Simulation summary

Ag3Cu (Pmm2) was studied in LDA, where its volume per atom equals 14.9 A^3/atom.

LaRuAs2 (R-3m) was studied in r2SCAN, where its volume per atom equals 20.3 A^3/atom.

AlPO4 (P2_1) (+2.4% biaxial strain in the (001) plane) was studied in PET-OMat-S (machine-learned potential), where its volume per atom equals 16.9 A^3/atom. As measured, unstrained AlPO4 (P3221) has a volume of 12.88 Å³/atom (298 K, diffraction).

Within r2SCAN, AlRh (I4_1/amd) is found to have a volume per atom of 13.7 A^3/atom.

Within PBEsol, ZrSi2CGe2 (Imm2) (+3% biaxial strain in the (100) plane) is found to have a volume per atom of 19.4 A^3/atom.

AuInSSe (I2_12_12_1) was studied in PBEsol, where its volume per atom equals 25.2 A^3/atom.

BeZnCd2SeTe3 (Amm2) was studied in HISS+SOC, where its volume per atom equals 28.2 A^3/atom.

Within vdW-DF3-opt2, Hf3GeO8 (I-42m) is found to have a volume per atom of 10.8 A^3/atom.